Calculated properties

formula; space group; case; lab value; method; remark; result
InGaP2; Pmn21; -; -; DFT (PBEsol); -; "a-axis lattice constant 3.988 Å; lattice parameter b 8.019 Å; c-axis lattice parameter 5.651 Å; crystal density 4.530 g/cc; average nearest-neighbor distance 2.396 Å"
NaCl-type YBi; -; -; -; MACE-MPA-0 (machine-learned potential); -; B_0 52 GPa
TeMoO6; -; sheet; -; DFT (PBE); -; D(E) averaged from about 0.2 eV below to about 0.2 eV above E_F 0.216 states/eV per atom
Li4NaF5; I4/mmm; [001]–[100] shear strain: +3.38%; -; HSE06+D3(BJ); -; calculated E_g 10.21 eV
PbZrO3; P4mm; +2% biaxial strain parallel to (001); -; r²SCAN+rVV10; -; calculated E_g (direct) 2.832 eV
BiSb3Se6; -; 2D sheet; -; DFT-LDA; -; ionization potential 5.57 eV
zinc-blende ZnS; -; [110] axis strained uniaxially by +1%; unstrained ZnS (F-43m): volume = 19.84 Å³/atom (diffraction); WC; -; volume 19.7 Å^3/atom
MnFeP2S6; -; 2D sheet; -; hybrid DFT (HSE06); -; net magnetization 0.90 μB per atom
Sn3Ge2Si; Cm; [100] axis strained uniaxially by -3.6%; -; DFT (PBEsol); -; calculated E_g 0.00 eV
SrGaSiH; P3m1; -; -; DFT (r2SCAN); -; min. optical phonon freq. at Γ (imag. as negative) 126.5 1/cm
LiSbO3; R-3; -; -; DFT (r2SCAN); -; calculated E_g 3.80 eV
SnSiO4; P2; [010] axis strained uniaxially by -3%; -; DFT (PBEsol); -; conduction-band effective mass 0.45 m_e
Sn2SiGeO8; Immm; +2% biaxial strain parallel to (001); -; rigid-ion Morse (force field); -; "strain energy 16.40 meV atom⁻¹; mean in-plane stress (negative in compression) 12.15 GPa"
Ni2CoSn; F-43m; -; -; WC; not the ground state; min. optical phonon freq. at Γ (imag. as negative) 188.6 1/cm
TiCoSi; P-62m; +0.75% uniaxial strain along [0001]; -; PET-OMat-S (machine-learned potential); -; "strain energy 0.375 meV atom⁻¹; uniaxial tensile stress (negative in compression) 1.236 GPa"
LuGaO3; C2/m; -; -; DFT (PBEsol); -; formation energy from the elements -2.75 eV per atom